DFT results

HfMoSi₄ [#123], neutral vacant Mo site (Va_Mo), 24-atom simulation cell; LAK; DOS near EF (about ±0.4 eV): 0.329 states/eV per atom
HfWN [#156], neutral vacant Hf site (Va_Hf), 27-atom simulation cell; vdW-DF3-opt1; DOS near EF (about ±0.4 eV): 0.426 states/eV per atom
V2Mo2Al3 [R-3m], (0001) surface, 6.1 Å film; SCAN+rVV10; DOS near EF (about ±0.2 eV): 0.851 states/eV per atom
TaCoCuAl [#99], Ir on the Co site (Ir_Co), sublattice concentration 1/8; SevenNet-l3i5 (machine-learned potential); substitution energy: -0.66 eV
In7GaTe2Se6 [P3m1], neutral Ga-on-Se antisite (site 6 of 6), 48-atom cell, from the pure elements; LDA (remark: doubtful: it includes the strain energy of another functional's geometry); formation energy: 2.78 eV
ZrO2 [Pca21]; r2SCAN; lattice constant a: 5.287 angstrom; cell length b: 5.073 angstrom; unit-cell parameter c: 5.098 angstrom; vs experiment: a = 5.26, b = 5.068, c = 5.077 Å (diffraction, on the paper's own axes)
InGaAlP₃ [#9], neutral antisite P on the Al sublattice (P_Al), supercell size: 36 atoms, reference: pure elements; PBEsol+D3 (remark: doubtful: it includes the strain energy of another functional's geometry); formation energy: 2.87 eV
BSiPN₄ [#146], neutral vacant N site (Va_N) (3-fold site), 56-atom simulation cell; HSE06 (remark: doubtful: the result may have an error that comes from the set-up or the analysis); average outward displacement of the defect's nearest neighbors: -0.043 angstrom
Nb₃Mo [#225], neutral vacant Mo site (Va_Mo), Mo-rich limit, 32-atom supercell; PET-MAD-S 1.6 (machine-learned potential); formation energy: 2.78 eV
FeCoNiAl [#216], neutral vacant Co site (Va_Co), 32-atom simulation cell; PBEsol+DMFT; largest long-lived d-shell local moment in the paramagnetic state: 2.538 μ_B; maximum equal-time d-shell moment: 2.741 μ_B
K₂SCl₆ [#225], neutral antisite Cl on the S sublattice (Cl_S), supercell size: 36 atoms, reference: pure elements; PBEsol; formation energy: 3.12 eV
Hf₃NbAl₂C₂ [#156], (112̄0) surface plane, 8.0 Å thick film; r²SCAN+SOC; DOS near EF (about ±0.2 eV): 0.542 states/eV per atom
Mg₁₄NbCu [#187], neutral vacant Mg site (Va_Mg) (next to 10 Mg and 2 Nb), supercell size: 48 atoms, reference: pure elements; PET-OMat-S (machine-learned potential); formation energy: 1.40 eV
HfSn₃S₆Se₂ [#156], neutral Sn interstitial (Snᵢ), 36-atom simulation cell; vdW-DF2; largest single-site spin moment (m_max): 0.000 μ_B
1T-tantalum disulphide, Ti on the Ta site (Ti_Ta), sublattice concentration 1/9; r²SCAN-L; DOS near EF (about ±0.4 eV): 0.476 states/eV per atom
SrRuIrGa2 [I-4m2], neutral Ir-on-Ga antisite, 25-atom cell, from the pure elements; PET-OMat-S (machine-learned potential); formation energy: 1.16 eV
InAl₂P₂As [#8], (010) surface plane, 6.0 Å thick film; PBEsol; γ_surf: 0.87 J/m²
Be₂H₄BNO₃F₂ [#146], Si on the B site (Si_B), sublattice concentration 1/4; r²SCAN+D3(BJ); net magnetic moment of the simulation cell (spin only): 1 μ_B; largest single-site spin moment (m_max): 0.132 μ_B
Ca₅Bi₃O₁₂ [#189], neutral vacant Ca site (Va_Ca) (9-fold site), supercell size: 40 atoms, reference: pure elements; HSE06 (remark: doubtful: it includes the strain energy of another functional's geometry); formation energy: 5.38 eV
Ta5Ga3, (100) film, about 10 Å thick, with Al for the outermost Ga; PBEsol; DOS near EF (about ±0.2 eV): 0.855 states/eV per atom
ScPtIn₂ [#63], (001) surface plane, 7.6 Å thick film; HSE06 (remark: doubtful: it includes the strain energy of another functional's geometry); γ_surf: 1.31 J/m²
Ni₂CuAl [#139], Pb on the Al site (Pb_Al), sublattice concentration 1/8; r²SCAN+SOC; DOS near EF (about ±0.4 eV): 0.393 states/eV per atom
SrScSb [#129], (100) surface plane, 4.5 Å thick film; r²SCAN+SOC; electron affinity χ: 2.79 eV
ordered Ga₀.₂₅Al₀.₇₅As₀.₆₂₅Sb₀.₃₇₅ [#8], neutral vacant As site (Va_As) (site 3 of 5), 32-atom simulation cell; r2SCAN (remark: doubtful); net magnetic moment of the simulation cell (spin only): 0.333 μ_B; largest single-site spin moment (m_max): 0.062 μ_B
Y4CSn2 [I4/mmm], Sb substituting for Sn, 1 in 10; PET-MAD-S 1.6 (machine-learned potential); substitution energy: -1.05 eV
Y₆AsSb₅ [#12]; HSE06; DOS near EF (about ±0.4 eV): 0.100 states/eV per atom
CuFe₂S₃ [#62], (010) surface plane, 4.8 Å thick film; PBEsol; E_vac − EF: 5.05 eV
MgPd₇Te₂ [#139], neutral Pd interstitial (Pdᵢ), supercell size: 30 atoms, reference: pure elements; optB88-vdW (remark: doubtful: it includes the strain energy of another functional's geometry); formation energy: 0.66 eV
Pb₇Se₆Te [#12]; MVS; me*: 0.18 mₑ
SrMg2Rh2 [I4/mmm], Ca substituting for Mg, 5.56% Ca; r2SCAN; lattice constant a: 4.361 angstrom; unit-cell parameter c: 11.16 angstrom; average distance from the dopant site to its 4 nearest neighbors: 2.773 angstrom; change in cell volume per atom: 1.147 %
RhZn₂Ga [#194]; PET-OMat-S (machine-learned potential); cell volume per atom: 15.7 Å3/atom
LaZnIn [P63mc], Ag substituting for Zn, 1 in 8; PBEsol; DOS near EF (about ±0.4 eV): 0.600 states/eV per atom